Calculated properties

Compound, Space group, System, Method, Remark, Result, observed
rhombohedral Cd2BiCl, R3m, -, PBE+D3(BJ), -, density 5.690 g cm⁻³; mean nearest-neighbour distance 2.829 angstrom; a-axis length 4.866 angstrom; average nearest-neighbor distance at the 4-coordinate Bi site 2.812 angstrom, -
monoclinic CaHfPd4P4, C2/m, -1% axial strain in the [010] direction, MACE-MPA-0 (machine-learned potential), -, volume per atom 16.2 Å^3/atom, -
TiCoSi, P-62m, -, rSCAN, -, density of states within about 0.2 eV of the Fermi energy 0.648 states/eV per atom, -
Sn4S3Se5, Cm, +2% biaxial strain in the (100) plane, LDA, doubtful: the gap is so narrow that the bands may be inverted, hole effective mass m_h* harmonically averaged over directions 0.562 m_0, -
CaCl2-type CaBr2, Pnnm, +2.4% biaxial strain in the (100) plane, PBE+D3(BJ), -, hole effective mass m_h* harmonically averaged over directions 0.846 m_0; E_strained − E_unstrained 3.569 meV/atom; mean in-plane normal stress in the tension-positive convention 0.752 GPa, -
wurtzite cadmium telluride, -, -, PBEsol, -, G_H 14.13 GPa; Hill-averaged Young's modulus 38.09 GPa; elastic stiffness c11 61.65 GPa; elastic stiffness c12 34.44 GPa; elastic stiffness c13 27.93 GPa, "CdTe (F-43m): shear modulus = 14.2 GPa; CdTe (zincblende, F-43m): Young's modulus = 37 GPa"
Fe3CoPdNi, P4mm, -, EAM (force field), doubtful: it relaxed to a cell whose proportions differ from the given one's by over 8%, G_H 54.42 GPa; Hill-averaged Young's modulus 147.0 GPa; elastic stiffness c11 195.0 GPa; elastic stiffness c12 153.9 GPa; elastic stiffness c13 150.9 GPa; elastic stiffness c33 176.8 GPa, -
trigonal PdNiGe, P3m1, "+1.6% (0001) biaxial strain, out-of-plane dimension fixed", AM05, -, density of states within about 0.2 eV of the Fermi energy 0.543 states/eV per atom, -
rhombohedral InGaPAs, R3m, using the InAlPAs cell parameters, revPBE, -, calculated energy gap 0.21 eV, -
rhombohedral InGa4P3As2, R3m, -, AM05, -, hole effective mass m_h* harmonically averaged over directions 0.140 m_0, -
orthorhombic TaW, Cmmm, -, PBEsol, -, volume per atom 16.5 Å^3/atom, -
orthorhombic ScSn2BiO6, Imm2, P = 2 GPa, MACE-MPA-0+D3(BJ) (machine-learned potential), -, volume per atom 14.8 Å^3/atom, -
NbP, I41md, -, PET-MAD-S 1.6 (machine-learned potential), -, elastic stiffness c44 97.24 GPa; isotropic Poisson ratio (VRH) 0.257; longitudinal acoustic velocity (polycrystalline average) 6.820 km/s; transverse acoustic velocity v_T in polycrystalline form 3.899 km/s; Θ_D (elastic) 512.0 K, "C44 = 109 GPa (tetragonal non-centrosymmetric, single crystal, 77 K, ultrasound pulse-echo)"
tetragonal Mn5B2Si, I4/mcm, -, WC, -, density of states within about 0.4 eV of the Fermi energy 0.854 states/eV per atom; spin polarization near the Fermi level 23.59 %; highest spin moment of any atom 1.675 Bohr magnetons, -
hexagonal diamond Si, P63/mmc, -, rSCAN, -, volume per atom 20.1 Å^3/atom, "Si (Fd-3m): volume = 20.02 Å³/atom (298 K, diffraction)"
trigonal YLuO3, P3m1, -, SevenNet-l3i5 (machine-learned potential), -, B_0 145 GPa, -
orthorhombic CoAg3, Cmmm, -, EAM (force field), without LO-TO splitting, top zone-centre optical mode 220 1/cm, -
monoclinic FeNiV2O8, C2/m, -, PBE+U, -, magnetic moment 0.50 Bohr magnetons per atom, -
cubic indium phosphide, F-43m, -, PBE, -, calculated energy gap 0.44 eV, "band gap = 1.34 eV (zincblende, 300 K)"
trigonal TaNbVN3, P3m1, -, LDA, -, ΔH_f -1.52 eV/atom, -
tetragonal ordered AlAs0.25Sb0.75, I-42m, (001)-plane biaxial strain: +2.4%, PBEsol, -, hole effective mass m_h* harmonically averaged over directions 0.160 m_0; E_strained − E_unstrained 7.946 meV/atom; mean in-plane normal stress in the tension-positive convention 1.894 GPa, -
hexagonal Hg2AsF, P-6m2, (0001)-plane biaxial strain: -1.5%, PBE, -, volume per atom 24.1 Å^3/atom, -
InBN2, P3m1, -, PET-OMAD-S (machine-learned potential), without LO-TO splitting, top zone-centre optical mode 1132 1/cm, -
Ta2W2Se5Te3, P3m1, -2.25% biaxial strain in the (0001) plane, PBE+D3(BJ), "doubtful: the average over energy may be far from the value at the Fermi level itself, and can even change the other way", density of states within about 0.4 eV of the Fermi energy 0.448 states/eV per atom, -